Computed values

According to PBE+U, Mn2Ge2O7 (C2/m) has an energy of formation of -1.99 eV/atom. According to r2SCAN+D3(BJ), trigonal ordered GaTe0.25Se0.75 (No. 156) (uniaxial [0001] strain of +1%, laterally clamped) has a hole mass (harmonic mean over directions) of 0.236 m_e. At the PET-OMat-S+D3(BJ) (machine-learned potential) level, Mg2SSe (P-4m2) shows a bulk modulus of 54 GPa. According to PBEsol, tetragonal BaYMn2O5 (No. 123) (remark: not the ground state) has a volume of 12.3 Å³/atom. Measurements on BaYMn2O5 (P4/nmm) find a volume of 13.08 Å³/atom (diffraction).